Calculated properties

r2SCAN+U run on U3Cs4Si4O17 (space group Cm) finished: minimum Si–O interatomic distance = 1.62 angstrom, minimum U–O interatomic distance = 2.00 angstrom, minimum Cs–O interatomic distance = 3.00 angstrom
r2SCAN+rVV10 run on RbUTeSe (space group R3m) finished: effective DOS Nv (T = 300 K) = 2.8e+20 cm^-3, ΔE to next VB (same spin) = 0.13 eV, absolute VBM↑–VBM↓ separation = 1.76 eV
r2SCAN+SOC run on LiAg3Mn2O6 (space group C2/m) finished: magnetocrystalline anisotropy energy per unit volume = 0.0045 MJ/m³, MAE = 0.0019 meV per magnetic atom
r2SCAN+rVV10 run on HfGeSe3 (space group Pnma) finished: electron DOS mass mde = 1.9 m_0, Nc at 300 K = 6.4e+19 cm^-3, energy separation between the two lowest conduction bands = 0.00 eV, effective mass of a hole (m*h) = 1.4 m_0, hole density-of-states effective mass = 2.7 m_0, effective DOS Nv (T = 300 K) = 1.1e+20 cm^-3
r²SCAN run on La6ScAg5 (space group Cmmm) finished: plasma frequency ωp = 2.44 eV, Fermi velocity vF (rms) = 3.01 ×10⁵ m/s, electrical resistivity times electron MFP = 26.6 ×10⁻¹⁶ Ω m², lowest plasma frequency ωp = 2.31 eV, maximum plasma energy ħω_p = 2.62 eV, ρλ product along the best axis = 24.1 ×10⁻¹⁶ Ω m²
r²SCAN run on VNbGe4 (space group C2/m) finished: C46 = -1.3 GPa
r²SCAN run on Sc3IrGa2AlGe2 (space group Amm2), 193Ir Mössbauer spectrum finished: δ(Ir) relative to metallic Ir = 0.70 mm/s
r²SCAN run on CaAgF4 (space group I41/a) finished: electric field gradient (EFG) Vzz at fluorine nuclei = 11.0 ×10²¹ V/m², F quadrupolar asymmetry parameter ηQ = 0.24
r²SCAN run on AlNdBa2O5 (space group P2_1) finished: average QTAIM charge of Ba = 1.55 e, average QTAIM charge of Nd = 2.16 e, average QTAIM charge of Al = 2.54 e, average QTAIM charge of O = -1.56 e
r²SCAN run on ZnAuSr2N (space group P2_1/m) finished: C44 = 25.5 GPa, C55 = 20.6 GPa, C66 = 23.8 GPa, C15 = -2.7 GPa, C25 = -1.2 GPa, C35 = 6.4 GPa
r2SCAN+rVV10 run on C10H5IO3 (space group P-1) finished: me* = 8.70 m_0
r²SCAN run on PdLa3Si3 (space group Imm2) finished: normalized volume derivative of the magnetic moment, (V/M)(dM/dV) = 1.91, bulk modulus under hydrostatic loading = 72.9 GPa
r²SCAN run on Fe4GdB (space group P6/mmm) finished: magnetic moment at the B site = -0.19 μ_B
r²SCAN run on Mo2W (space group Cmcm) finished: average QTAIM charge of W = -0.17 e, average QTAIM charge of Mo = 0.09 e
r²SCAN run on Sc7Ga3N2 (space group Cmmm) finished: real part of the dielectric constant at a wavelength of 633 nm = 6.3, optical dielectric constant (imaginary part, 633 nm) = 22
r²SCAN run on AgMg4Y5 (space group P4/mmm) finished: magnetic moment = 0.02 μB per atom
r2SCAN+rVV10 run on Ho6MnBi2 (space group P-62m) finished: atomic volume = 27.7 Å^3/atom
r²SCAN run on PtCo7 (space group Fm-3m) finished: CIELAB lightness L* = 83, a* = 1, b* value = 1, CIELAB chroma = 2
r²SCAN run on Pt9Cu2Au (space group P4/mmm) finished: average interband ε₂ between 800 and 2500 nm = 61
r²SCAN run on Pb2O3 (space group Pmn2_1) finished: atomic volume = 14.6 Å^3/atom [experiment: Pb2O3 (P21/c): volume 15.28 Å³/atom (diffraction)]
r²SCAN run on PdCo5Se8 (space group F-43m) finished: normalized volume derivative of the magnetic moment, (V/M)(dM/dV) = 2.66, bulk modulus under hydrostatic loading = 96.8 GPa
r2SCAN shifted to the HSE06 gap run on ScAcGeO5 (space group C2/c) finished: long-wavelength refractive index = 1.89, optical permittivity ε_opt = 3.56, real refractive index (589 nm) = 1.92, birefringence in the long-wavelength limit = 0.074, 589 nm birefringence = 0.080, νd = 46
r2SCAN shifted to the HSE06 gap run on KBeH3 (space group P21/c) finished: n (E ∥ c, λ = 589 nm) = 1.60, refractive index n at 589 nm for polarisation normal to (100) = 1.61, index of refraction along b at a wavelength of 589 nm = 1.62
r2SCAN+rVV10 shifted to the HSE06 gap run on PNF2 (space group Cmc21) finished: optical absorption edge at 1 μm⁻¹ (direct transitions only) = 8.00 eV, calculated E_onset − Eg = 0.34 eV, optical absorption edge at 10 μm⁻¹ (direct transitions only) = 8.04 eV, α at 589 nm (direct transitions only) = 0.00 per μm, ideal solar conversion efficiency of a 0.5 micron thick PV cell without phonon-assisted absorption = 0.0 %